Simulation summary

vdW-DF3-opt2 predicts that dimagnesium silicide (Mg2Si) (Fm-3m) has a cell volume per atom of 21 Å3/atom. Experiment gives it a volume of 21.34 Å³/atom (diffraction).

revPBE gives NASICON-type RbTi2(PO4)3 a lattice constant a of 8.500 angstrom and a c lattice constant of 23.939 angstrom. Measurements on it find a = 8.35, c = 23.43 Å (rhombohedral).

PBE gives Pb7O4(BO3)Br3 (C2/c) (remark: it relaxed far from the starting structure) a cell volume per atom of 23 Å3/atom. Experimentally, it has a volume of 21.17 Å³/atom (293 K, diffraction).

AM05 gives CsGeB3O7 (Pna2_1) a lattice constant a of 9.638 angstrom, a b-axis lattice constant of 10.148 angstrom and a c lattice constant of 7.044 angstrom. Experimentally, it has a = 9.542, b = 9.823, c = 7.009 Å (293 K, diffraction, on the paper's own axes).

revPBE+D3 gives cubanite (CuFe2S3) (Pnma) (remark: D3 may have made this false; it relaxed far from the starting structure) a Fe spin magnetic moment m_s of 1.89 μB. When it is measured, the ordered moment is 3.2 μB (orthorhombic cubanite, single crystal, for Fe, neutron diffraction).

MS2 predicts that millerite (nickel sulphide) has a cell volume per atom of 14 Å3/atom. As measured, it has a volume of 14.02 Å³/atom (diffraction).

LDA predicts that Fe2MnGa (Fm-3m) has a lattice constant a of 5.548 angstrom.

HSEsol predicts that alpha-NbO2 (I41/a) has an E_f of -2.7 eV atom⁻¹. Measurements on it find a formation enthalpy of -796 kJ/mol, or -2.75 eV/atom (298 K, thermochemical tables).

r2SCAN-L gives CsCuS6 (P-1) an E_f of -0.4 eV atom⁻¹.

revPBE+D3 predicts that chalcopyrite cadmium silicon diphosphide (remark: without LO-TO splitting) has a highest optical phonon frequency at Γ of 502 cm^-1.

BEEF-vdW gives OsGe2 (C2/m) a cell volume per atom of 16 Å3/atom.

r²SCAN predicts that hexagonal lanthanum sesquioxide (P-3m1) has a C33 of 134 GPa, a C44 of 63.8 GPa and a C66 of 42.6 GPa.